DFT results

TaNb3W2Zn2 (I4mm)
functional: PBEsol
longitudinal wave velocity of the polycrystalline aggregate: 5.099 km s⁻¹
S-wave velocity of the polycrystalline material: 2.699 km s⁻¹
θD from elastic constants: 355.6 K

rhombohedral Hf3ZrMo6Cr2 (R3m)
functional: PBEsol
longitudinal wave velocity of the polycrystalline aggregate: 5.255 km s⁻¹
S-wave velocity of the polycrystalline material: 2.511 km s⁻¹
θD from elastic constants: 328.2 K

TiNb2CoIr2Al6 (Cmmm)
functional: PBEsol
longitudinal wave velocity of the polycrystalline aggregate: 6.138 km s⁻¹
S-wave velocity of the polycrystalline material: 3.470 km s⁻¹
θD from elastic constants: 472.0 K

cubic MgZrRuRh (F-43m)
functional: PET-OMat-S (machine-learned potential)
longitudinal wave velocity of the polycrystalline aggregate: 5.332 km s⁻¹
S-wave velocity of the polycrystalline material: 2.787 km s⁻¹
θD from elastic constants: 365.8 K

cubic NbRhGe (F-43m)
functional: MACE-MPA-0 (machine-learned potential)
longitudinal wave velocity of the polycrystalline aggregate: 5.854 km s⁻¹
S-wave velocity of the polycrystalline material: 2.757 km s⁻¹
θD from elastic constants: 351.4 K

antifluorite Mg2Ge (Fm-3m)
functional: PET-OMAD-S (machine-learned potential)
longitudinal wave velocity of the polycrystalline aggregate: 5.526 km s⁻¹
S-wave velocity of the polycrystalline material: 3.358 km s⁻¹
θD from elastic constants: 397.6 K
experiment: Debye temperature 488 K (calorimetric, specific heat)

cubic NaAg3ZrSe4 (P-43m)
functional: MACE-MPA-0+D3(BJ) (machine-learned potential)
longitudinal wave velocity of the polycrystalline aggregate: 2.951 km s⁻¹
S-wave velocity of the polycrystalline material: 1.008 km s⁻¹
θD from elastic constants: 113.9 K

monoclinic Mg2Ge2As3P (C2)
functional: PBEsol
longitudinal wave velocity of the polycrystalline aggregate: 4.921 km s⁻¹
S-wave velocity of the polycrystalline material: 2.584 km s⁻¹
θD from elastic constants: 298.6 K

SrZnGa (Imm2)
functional: PBEsol
longitudinal wave velocity of the polycrystalline aggregate: 3.989 km s⁻¹
S-wave velocity of the polycrystalline material: 2.372 km s⁻¹
θD from elastic constants: 276.2 K

orthorhombic V6Mo3Al2Zn (Immm)
functional: HSE06
longitudinal wave velocity of the polycrystalline aggregate: 6.312 km s⁻¹
S-wave velocity of the polycrystalline material: 2.914 km s⁻¹
θD from elastic constants: 406.4 K

SnGe3S8 (C2)
functional: PBEsol
longitudinal wave velocity of the polycrystalline aggregate: 3.216 km s⁻¹
S-wave velocity of the polycrystalline material: 1.873 km s⁻¹
θD from elastic constants: 212.8 K

orthorhombic InGa2Al2Sb5 (Imm2)
functional: r²SCAN
longitudinal wave velocity of the polycrystalline aggregate: 4.296 km s⁻¹
S-wave velocity of the polycrystalline material: 2.471 km s⁻¹
θD from elastic constants: 262.1 K

cubic Co2AlSi3 (Pn-3m)
functional: PBEsol
longitudinal wave velocity of the polycrystalline aggregate: 7.391 km s⁻¹
S-wave velocity of the polycrystalline material: 3.760 km s⁻¹
θD from elastic constants: 533.8 K

cubic LiScAgAl (F-43m)
functional: HSE12s
longitudinal wave velocity of the polycrystalline aggregate: 5.674 km s⁻¹
S-wave velocity of the polycrystalline material: 3.383 km s⁻¹
θD from elastic constants: 433.3 K

Cu3Au-type Pd3Sn
functional: r²SCAN
longitudinal wave velocity of the polycrystalline aggregate: 4.706 km s⁻¹
S-wave velocity of the polycrystalline material: 2.337 km s⁻¹
θD from elastic constants: 309.2 K

cubic TaCoSi (F-43m)
functional: PET-OMat-S (machine-learned potential)
longitudinal wave velocity of the polycrystalline aggregate: 5.678 km s⁻¹
S-wave velocity of the polycrystalline material: 3.119 km s⁻¹
θD from elastic constants: 421.1 K

tetragonal La2Rh4NiPtB2 (I4/mmm)
functional: HSE06
longitudinal wave velocity of the polycrystalline aggregate: 4.977 km s⁻¹
S-wave velocity of the polycrystalline material: 2.456 km s⁻¹
θD from elastic constants: 331.6 K

cubic NiTe2 (Pa-3)
functional: r²SCAN
longitudinal wave velocity of the polycrystalline aggregate: 4.057 km s⁻¹
S-wave velocity of the polycrystalline material: 2.158 km s⁻¹
θD from elastic constants: 256.9 K

monoclinic Cs2MgPbSe3S (Cm)
functional: PBEsol
longitudinal wave velocity of the polycrystalline aggregate: 2.633 km s⁻¹
S-wave velocity of the polycrystalline material: 1.459 km s⁻¹
θD from elastic constants: 152.9 K

rhombohedral Ag6Au2TeSe3 (R3)
functional: PBEsol
longitudinal wave velocity of the polycrystalline aggregate: 3.035 km s⁻¹
S-wave velocity of the polycrystalline material: 1.125 km s⁻¹
θD from elastic constants: 135.6 K

cubic LiNbIrTl (F-43m)
functional: PET-MAD-S 1.6+D3(BJ) (machine-learned potential)
longitudinal wave velocity of the polycrystalline aggregate: 4.206 km s⁻¹
S-wave velocity of the polycrystalline material: 1.819 km s⁻¹
θD from elastic constants: 242.4 K

rhombohedral Nb2CrMo3 (R-3m)
functional: PBEsol
longitudinal wave velocity of the polycrystalline aggregate: 5.692 km s⁻¹
S-wave velocity of the polycrystalline material: 2.199 km s⁻¹
θD from elastic constants: 295.0 K

cubic HfAuGa (F-43m)
functional: PET-OMat-S (machine-learned potential)
longitudinal wave velocity of the polycrystalline aggregate: 3.963 km s⁻¹
S-wave velocity of the polycrystalline material: 2.020 km s⁻¹
θD from elastic constants: 246.3 K

KNa2Bi (Fm-3m)
functional: PBEsol
longitudinal wave velocity of the polycrystalline aggregate: 2.910 km s⁻¹
S-wave velocity of the polycrystalline material: 1.730 km s⁻¹
θD from elastic constants: 183.3 K

cubic Na2AuBr (Fm-3m)
functional: PET-MAD-S 1.6 (machine-learned potential)
longitudinal wave velocity of the polycrystalline aggregate: 2.634 km s⁻¹
S-wave velocity of the polycrystalline material: 1.467 km s⁻¹
θD from elastic constants: 168.1 K

monoclinic AlInGaBSbAs3 (Pm)
functional: PET-MAD-S 1.6 (machine-learned potential)
longitudinal wave velocity of the polycrystalline aggregate: 4.889 km s⁻¹
S-wave velocity of the polycrystalline material: 2.830 km s⁻¹
θD from elastic constants: 329.3 K

cubic NbIrTiAl (F-43m)
functional: PET-OMat-S (machine-learned potential)
remark: not the ground state
longitudinal wave velocity of the polycrystalline aggregate: 5.262 km s⁻¹
S-wave velocity of the polycrystalline material: 2.576 km s⁻¹
θD from elastic constants: 342.2 K

cubic LiTaRuPb (F-43m)
functional: PET-OMat-S (machine-learned potential)
longitudinal wave velocity of the polycrystalline aggregate: 4.240 km s⁻¹
S-wave velocity of the polycrystalline material: 2.156 km s⁻¹
θD from elastic constants: 282.2 K

cubic Ga4BiSb3 (P-43m)
functional: r²SCAN
longitudinal wave velocity of the polycrystalline aggregate: 3.944 km s⁻¹
S-wave velocity of the polycrystalline material: 2.306 km s⁻¹
θD from elastic constants: 246.1 K

cubic Ti2VW (Fm-3m)
functional: PET-OMat-S (machine-learned potential)
longitudinal wave velocity of the polycrystalline aggregate: 4.421 km s⁻¹
S-wave velocity of the polycrystalline material: 1.635 km s⁻¹
θD from elastic constants: 220.1 K

cubic Na3PTe4 (I-43m)
functional: SevenNet-l3i5 (machine-learned potential)
longitudinal wave velocity of the polycrystalline aggregate: 2.244 km s⁻¹
S-wave velocity of the polycrystalline material: 0.831 km s⁻¹
θD from elastic constants: 89.67 K

La2CuAgPt4Zn4 (P2/m)
functional: PBEsol
longitudinal wave velocity of the polycrystalline aggregate: 4.314 km s⁻¹
S-wave velocity of the polycrystalline material: 2.271 km s⁻¹
θD from elastic constants: 291.0 K